Within SevenNet-l3i5 (machine-learned potential), HgSe4Sn2Zn (C2/m) (remark: doubtful: it relaxed to a cell whose proportions differ from the given one's by over 8%; without LO-TO splitting) is found to have a maximum zone-center phonon frequency (no LO-TO splitting) of 250 cm-1.
Within GGA-PBEsol, AuIn2 (Fm-3m) (+1.5% uniaxial strain along [110]) is found to have a mean density of states in a window of roughly ±0.2 eV centred on EF of 0.345 states/eV per atom, a mean Fermi speed of 11.52 10⁵ m/s, a strain energy per atom of 0.307 meV atom⁻¹ and a stress along the uniaxial loading direction (positive for tension) of 0.623 GPa.
Within HSE06 hybrid DFT, MgPb3S2Se2 (R3m) is found to have a cell volume per atom of 25.7 A^3/atom.
Experimentally, unstrained InP (F-43m) has a volume of 25.03 Å³/atom (diffraction). zinc-blende indium phosphide (F-43m) ((110) biaxial strain, ε = -1.5%) was studied in GGA-PBEsol, where its cell volume per atom equals 24.9 A^3/atom.
Measurements on CaO (Fm-3m) find a bulk modulus of 111 GPa (halite, static compression). rock-salt CaO (Fm-3m) was studied in DFT-LDA, where its compression modulus equals 129 GPa.
Within SCAN+rVV10, CMo3 (Immm) is found to have a mean density of states in a window of roughly ±0.2 eV centred on EF of 0.663 states/eV per atom and a mean Fermi speed of 4.639 10⁵ m/s.
In2Se2Te2Zn (C2) was studied in DFT-LDA, where its calculated energy band gap equals 0.55 eV.
Within BLYP, MoN4Ru2Ti (P3m1) (remark: doubtful: it includes the strain energy of another functional's geometry) is found to have a formation enthalpy of 0.01 eV atom⁻¹.
CrIr3 (Pm-3m) ((110) biaxial strain, ε = +1.5%) was studied in GGA-PBEsol, where its mean density of states in a window of roughly ±0.2 eV centred on EF equals 0.733 states/eV per atom, its mean Fermi speed equals 5.506 10⁵ m/s, its spin polarization near the Fermi level equals 41.25 %, its max. atomic spin moment ms equals 1.704 μB, its strain energy per atom equals 14.39 meV atom⁻¹ and its average in-plane normal stress (+ tensile, − compressive) equals 11.04 GPa.
Within PET-MAD-S 1.6 (machine-learned potential), As2BeCs2K2 (R-3m) is found to have a compression modulus of 16 GPa.
Within HSE06 hybrid DFT, YCu2Sn (Fm-3m) is found to have a formation enthalpy of -0.45 eV atom⁻¹.
CdPbS3Sn (Pmn21) was studied in GGA-PBEsol, where its calculated energy band gap equals 0.65 eV.
Within GGA-PBEsol, BaAuGe3 (I4mm) (remark: without LO-TO splitting) is found to have a maximum zone-center phonon frequency (no LO-TO splitting) of 202 cm-1.
Within GGA-PBEsol, Co2Ge2LaZr (P-3m1) is found to have a mean density of states in a window of roughly ±0.2 eV centred on EF of 0.699 states/eV per atom.
Au2In3Sc2Zn (P-4m2) was studied in r2SCAN meta-GGA, where its mean density of states in a window of roughly ±0.2 eV centred on EF equals 0.395 states/eV per atom.
Within r2SCAN meta-GGA, Al4NP2Sb (P-4m2) is found to have a formation enthalpy of -0.54 eV atom⁻¹.
Experiment gives unstrained Li2O (Fm-3m) a band gap of 8.0 eV. Within DFT-LDA, Li2O (Fm-3m) (+1.5% uniaxial strain along [111]) is found to have a calculated energy band gap of 4.95 eV.
Within SCAN, AlGa2P2Sb (I-4m2) is found to have an orientationally averaged effective hole mass (harmonic average) of 0.184 m₀.
Mg4AuTl (I422) was studied in r2SCAN+rVV10, where its mean density of states in a window of roughly ±0.2 eV centred on EF equals 0.319 states/eV per atom.
Mo3Nb2Ta4 (P-3m1) was studied in PET-OMAD-S (machine-learned potential), where its cell volume per atom equals 16.7 A^3/atom.
Ag3Br3INa (P4/mmm) was studied in SG4, where its transverse acoustic velocity vT in polycrystalline form equals 1.349 km s⁻¹ and its θD from elastic constants equals 155.8 K.
Within GGA-PBEsol, TlKHgTe (F-43m) is found to have an effective mass of electrons of 0.28 m₀.
Within r2SCAN meta-GGA, ClO3ScSr2 (P4/nmm) (uniaxially strained by +3% along [110]) is found to have a lowest optical-branch frequency at the BZ center (negative for an imaginary mode) of 22.52 cm-1, a direction-averaged optical dielectric constant of 3.557 and a static refractive index n(0) averaged over directions of 1.886.
Within GGA-PBEsol, Cd3MgSSe3 (R3m) (remark: doubtful) is found to have an εs of 9.8.
Within r2SCAN meta-GGA, magnesium hexafluorostannate (Fm-3m) is found to have a cell volume per atom of 15.3 A^3/atom.
Within r2SCAN+D3(BJ), HfS8Ti2Zr (P3m1) (uniaxially strained by -2% along [11-20]) is found to have a strain energy per atom of 3.854 meV atom⁻¹ and a stress along the uniaxial loading direction (positive for tension) of -3.008 GPa.
Within GGA-PBEsol, InPt4Sr (F-43m) is found to have a lowest optical-branch frequency at the BZ center (negative for an imaginary mode) of 46.02 cm-1, an electron-phonon coupling parameter of 0.335 and an electronic mean free path at room temperature of 7.222 nm.
CdSSeZn (P3m1) was studied in r2SCAN meta-GGA (remark: without LO-TO splitting), where its maximum zone-center phonon frequency (no LO-TO splitting) equals 329 cm-1.
Within HSE06 hybrid DFT, Al2GaN2P (I-4m2) is found to have a calculated direct band gap of 1.177 eV.
Within GGA-PBEsol, Fe2GeTa (Fm-3m) (remark: without LO-TO splitting) is found to have a maximum zone-center phonon frequency (no LO-TO splitting) of 226 cm-1.
Within SOGGA, Hg4Se2Te3Zn (Imm2) (remark: without LO-TO splitting) is found to have a maximum zone-center phonon frequency (no LO-TO splitting) of 183 cm-1.
Within HSE06 hybrid DFT, CsKIn2Pb2 (P4mm) (remark: without LO-TO splitting) is found to have a maximum zone-center phonon frequency (no LO-TO splitting) of 125 cm-1.